Calculated properties

According to r2SCAN meta-GGA, Y8Ge5Sb (space group #82) has an average volume per atom of 25 Å3/atom.
At the r²SCAN+rVV10 level, BaPd2As2 (space group #123) shows a compression modulus of 62 GPa.
At the r2SCAN meta-GGA level, M-YTaO4 shows a shear elastic modulus of 77 GPa and an E-modulus of 200 GPa. As measured, YTaO4 (P2/c) has a Young's modulus of 182 GPa (film, nanoindentation).
At the the Boltzmann equation for a metal (r²SCAN, scaled by Ziman's formula, with PBEsol's spin-orbit correction) level, Zr6IrSb2 (space group P-62m) shows a phonon contribution to the resistivity at 77 K from Ziman's formula with the r2SCAN functional and any spin-orbit coupling (SOC) correction of 9.23 μΩ-cm.
At the r2SCAN meta-GGA level, X2-Y2SiO5 shows a crystallographic density D_x of 4.43 g/cc, an energy above the lowest-energy combination of other phases of -36 meV per atom and a crystal binding energy relative to isolated atoms of 7.04 eV per atom. In experiments on it, the density is 4.44 g/cm³ (monoclinic C2/c, single crystal).
According to r2SCAN meta-GGA, Ti3TaC4 (space group Pm-3m) has a magnetization M of 0.0 μB/atom.
At the Boltzmann equation in the hybrid HSE06 level, RuP4 (space group #20) (temperature: 300) shows an average κ_L at 300 K (HSE06, BTE) of 36.68 W/m-K, a lattice thermal conductivity along the least conductive direction at 300 K (BTE, HSE06) of 30.84 W/m-K, a ratio of largest to smallest principal lattice thermal conductivity at 300 K from the phonon Boltzmann equation at the HSE06 level of 1.37, an average phonon linewidth-to-frequency ratio at 300 K from the Boltzmann transport equation with HSE06 of 0.26 % and a fractional contribution of the wave-like channel to κ_ph at T = 300 K (BTE, HSE06 force constants) of 0.22 %.
According to r2SCAN meta-GGA, KV3O7 (space group #12) has a crystallographic density D_x of 3.56 g/cc, an energy above the lowest-energy combination of other phases of 5 meV per atom and a crystal binding energy relative to isolated atoms of 5.76 eV per atom.
At the HSE06, on the structure from r²SCAN+rVV10, of the electrons alone, at long wavelengths level, ordered ZnTe0.5S0.5 (space group #122) shows a HSE06 birefringence of 0.016 and an index of refraction calculated with HSE06 of 2.525.
According to r²SCAN0, GaSiO3 (space group P-31m) has a theoretical E_gap of 6.7 eV.
According to HSE06 hybrid DFT, Zn2SiTe4 (space group #121) has a theoretical lowest direct bandgap of 2.45 eV, a theoretical E_g^SOC of 1.89 eV, a crystallographic density D_x of 5.14 g/cc and an energy above the lowest-energy combination of other phases of 21 meV per atom.
At the r2SCAN meta-GGA level, CaNi2Al (space group #194) shows a magnetization M of 0.0 μB/atom.
At the r²SCAN+U+rVV10 level, TiCl2F (space group #71) shows an enthalpy of formation of -2.5 eV per atom.
According to r²SCAN+U+rVV10, Li7W5O16 (space group #8) (remark: without LO-TO splitting) has a highest-frequency Γ mode without LO–TO splitting of 901 cm-1.
At the harmonic phonons (r²SCAN, with PBEsol+U's Born charges) level, zinc blende CoO shows an upper bound over lower bound of the lowest forbidden phonon frequency range (DFT-r2SCAN, 1 if there is none) of 1.62 and a volumetric lattice heat capacity C_V/V at 298 K from r2SCAN harmonic phonons of 2.903 MJ/(m³·K).
According to r2SCAN meta-GGA, GaTi3N2 (space group #194) has a r2SCAN square-wire resistivity ρ (w = 8 nm, T = 300 K, any SOC correction included) of 92.0 μΩ-cm, a Drude momentum relaxation time of electrons at 300 K in r2SCAN, with any spin-orbit coupling correction included of 8.4 fs, a resistivity due to phonon scattering at 77 K, calculated with Ziman's formula of 5.25 μΩ-cm, a plasma frequency (r2SCAN, with any SOC correction) of 2.77 eV, a phonon-limited TCR at 300 K (r2SCAN, including any SOC correction) of 0.463 % per K and a resistivity anisotropy ρ_max/ρ_min (r2SCAN, with any spin-orbit correction) of 1.10.